DFT results

compound	space group	system	method	remark	result	observed
VN	Fm-3m	-	PBEsol	without LO-TO splitting	highest Γ-point phonon frequency 392 cm-1	-
IrPdSi2	P21/m	-	PBE	-	calculated band-gap energy 0.00 eV	-
YSc2InN4	I4/mmm	-	optB88-vdW	-	V/N 12.9 Å3/atom	-
HgCdSeTe	P3m1	-	SevenNet-0 (machine-learned potential)	-	bulk elastic modulus 37 GPa	-
In2BAs3	P3m1	-	SevenNet-0 (machine-learned potential)	-	bulk elastic modulus 56 GPa	-
NbTaLi2O6	R-3	-	CHGNet 0.3.0 (machine-learned potential)	without LO-TO splitting	highest Γ-point phonon frequency 859 cm-1	-
tantalum diselenide (TaSe2)	-	sheet, uniaxially strained by -3% along a shortest lattice vector	LDA	-	electronic density of states near the Fermi level (within about 0.2 eV) 0.800 states/eV per atom; strain energy 10.12 meV/atom; σ_2D (uniaxial, tensile positive) -3.172 N/m	-
Zn3HgSe2Te2	Pmm2	uniaxial strain ∥ [100]: +1%	PBEsol+D3(BJ)	-	average electron effective mass 0.04 m₀	-
AlInAsSb	R3m	-	PBEsol+D3(BJ)	-	calculated direct gap E_g,dir 0.193 eV	-
VHfCSi	R3m	-	PBEsol	doubtful: the average over energy may be far from the value at the Fermi level itself, and can even change the other way	electronic density of states near the Fermi level (within about 0.2 eV) 0.694 states/eV per atom	-
L12 FeNi3	Pm-3m	with the lattice vectors of Ni3Al	revPBE	-	electronic density of states near the Fermi level (within about 0.2 eV) 0.733 states/eV per atom; Fermi velocity averaged over the Fermi surface 3.035 10⁵ m/s; spin polarisation near the Fermi level -58.02 %; highest spin moment of any atom 2.919 Bohr magnetons	unstrained FeNi3 (Pm-3m): ordered moment 2.75 μB (for Fe, neutron diffraction)
zinc germanium nitride (ZnGeN2)	R3m	-	B3LYP	-	calculated band-gap energy 0.99 eV	ZnGeN2 (Pna21): band gap 3.4 eV (photoluminescence)